DFT results

K4OBr2 (space group I4/mmm), +2% uniaxial strain along [110] by HSE06@PBE => calculated direct gap Eg,dir 2.482 eV
C16H10HgN4O2 (space group P-1) by TASK => calculated direct gap Eg,dir 2.437 eV
Ga4PAsSb2 (space group Amm2, No. 38) by HSE06 => calculated direct gap Eg,dir 0.719 eV, median of the optical transition energies 4.389 eV
CaLiSeF (space group P4/nmm, No. 129), same cell size and shape as SrLiSeF by HSE06 => calculated direct gap Eg,dir 3.836 eV
Ag2Mo2O7 (space group P-1, No. 2) by GW (G0W0 from r2SCAN) => calculated direct gap Eg,dir 3.698 eV [expt.: smallest direct gap 2.71 eV (diffuse reflectance)]
Mg3P2O8 (space group Cmce, No. 64) by MS-PBEl => calculated direct gap Eg,dir 6.195 eV
LaF3 (space group P63/mmc), +2% uniaxial strain along [0001], other dimensions held by r2SCAN (remark: doubtful: the pseudopotential, basis or grid may have caused an error) => calculated direct gap Eg,dir 8.595 eV [expt.: unstrained LaF3 (P-3c1): band gap 9.7 eV]
Ru2Ge3 (space group R-3c, No. 167), (10-10)-plane biaxial strain: +0.5% by r2SCAN => calculated direct gap Eg,dir 0.356 eV [expt.: unstrained Ru2Ge3 (tetragonal (high-temperature), P-4c2): band gap 0.34 eV (high-temperature phase, from resistivity, resistivity vs temperature)]
Sc2CuGaO5 (space group P3m1, No. 156) by HSE06 => calculated direct gap Eg,dir 0.363 eV
Sn2BiNbO6 (space group R3), +4.5% uniaxial strain along [11-20] by evGW@r2SCAN => calculated direct gap Eg,dir 4.151 eV
GeH3BCl5NSi (space group P21/m, No. 11), under 2 GPa pressure by rVV10 => calculated direct gap Eg,dir 4.702 eV
Mg2CdHgTe4 (space group I-4, No. 82), +3% (001) biaxial strain, out-of-plane dimension fixed by GLLB-SC => calculated direct gap Eg,dir 1.901 eV
Sc3YGaN5 (space group Imm2, No. 44) by MN15 => calculated direct gap Eg,dir 3.409 eV
Pb3CdSe2Te2 (space group R-3m, No. 166), +1.5% (11-20) biaxial strain, out-of-plane dimension fixed by PBEsol => calculated direct gap Eg,dir 0.719 eV
SnY4S7 (space group P-3m1), at 1 GPa by HSE06 => calculated direct gap Eg,dir 2.062 eV
Ba2TlNbO6 (space group R-3, No. 148) by revTPSS => calculated direct gap Eg,dir 2.680 eV
Hf3S5Se (space group R3, No. 146) by evGW0@r2SCAN => calculated direct gap Eg,dir 2.568 eV [expt.: Hf3S5Se (alloy, P-3m1): band gap 1.73 eV (300 K, optical absorption edge)]
CsKTi2O12I2 (space group C2, No. 5) by GW (G0W0 from PBE) => calculated direct gap Eg,dir 4.364 eV
BeCu2HfTe4 (space group I-4, No. 82) by r2SCAN => calculated direct gap Eg,dir 1.444 eV
La2Te2S (space group R-3m), +1.5% biaxial strain in the (0001) plane by vdW-DF-cx => calculated direct gap Eg,dir 1.320 eV
Mg2AgAlTe4 (space group I-42m, No. 121) by r2SCAN => calculated direct gap Eg,dir 2.300 eV
In2Ga2Al3Sb7 (space group R3m) by HSE06 => calculated direct gap Eg,dir 0.700 eV
Ga2F3 (space group C2/m, No. 12) by PBEsol0 => calculated direct gap Eg,dir 4.390 eV
C6F15P (space group R-3, No. 148) by HSE06+D3 => calculated direct gap Eg,dir 6.420 eV